DFT results

Crystal & Space group & System & Method & Calculated band gap [eV] & lab value \\
\hline
MgIr3 & Imm2 & at 6 GPa & HISS+SOC & 0.00 & - \\
chalcopyrite AlCuS$_2$ & - & at 8 GPa & M08-SO & 5.32 & AlCuS2 (I-42d) at ambient pressure: band gap 3.49 eV (300 K, optical) \\